We ran SOGGA on AlRh6Si4 in P-6m2 and found that its volume is 14 Å³/atom.
When Ga2Se3S2 in Cm is calculated with rVV10, the hole mass (harmonic mean over directions) is 0.348 m_e and the highest zone-centre vibration of the computed cell is 319.5 cm⁻¹.
We ran LDA on CaHf2Ir2 in Fmmm and found that its theoretical band gap is 0.0 eV.
When Sc3RuLiAg in I4/mmm is calculated with r²SCAN, the density of states within about 0.4 eV of the Fermi level is 0.717 states/eV per atom, the highest zone-centre vibration of the computed cell is 372.4 cm⁻¹ and the energy of mixing from Sc3RuAg2 and Sc3RuLi2 in the P4/mmm structure is -28.19 meV/atom.
In experiments on Ba2BiNbO6 (double perovskite, R-3), the band gap is 2.8 eV (film, 300 K, UV-vis-NIR absorption). When Ba2BiNbO6 in C2/m is calculated with GGA-PBEsol, the theoretical band gap is 2.0 eV.
When LaNiAl in C2/m is calculated with MACE-MPA-0 (machine-learned potential) (remark: without LO-TO splitting), the highest zone-center phonon is 287 cm-1.
We ran PBEsol+DMFT on BaCo2Sn2 in I4/mmm and found that its largest lasting moment of a d shell in the paramagnet is 0.532 μB, its largest instantaneous moment of a d shell is 1.510 μB and its mass enhancement of the quasiparticles is 1.949.
We ran PET-OMAD-S (machine-learned potential) on YAu2Al3 in P6/mmm and found that its shear modulus (Hill average) is 54.02 GPa, its Young's modulus (Hill average) is 138.7 GPa, its elastic constant C11 is 164.2 GPa, its elastic constant C12 is 62.46 GPa, its elastic constant C13 is 75.26 GPa and its elastic constant C33 is 220.1 GPa.
When Ga2AlBSb4 in I-42m is calculated with GGA-PBEsol, the lowest optical phonon at the zone centre (negative if imaginary) is 62.64 cm⁻¹.
We ran GGA-PBEsol on YInSSe in R3m and found that its bulk modulus is 38 GPa.
When SrSnSeTe in Pmm2 is calculated with GGA-PBEsol (remark: without LO-TO splitting), the highest zone-center phonon is 152 cm-1.
We ran N12-SX on In3AlAs3Sb in Pmm2 and found that its volume is 28 Å³/atom.
We ran LDA on Ti3C2N in I4/mmm and found that its density of states within about 0.2 eV of the Fermi level is 0.260 states/eV per atom.
When CaAg2As2 in P-3m1 is calculated with WC, the density of states within about 0.2 eV of the Fermi level is 0.542 states/eV per atom.
We ran GGA-PBEsol on ZnGaSbS in Cm and found that its volume is 24 Å³/atom.
We ran r2SCAN+SOC on Ga2Al3As3Sb2 in Imm2 (+3% biaxial strain in the (001) plane, other dimensions held) and found that its theoretical smallest direct gap is 0.718 eV.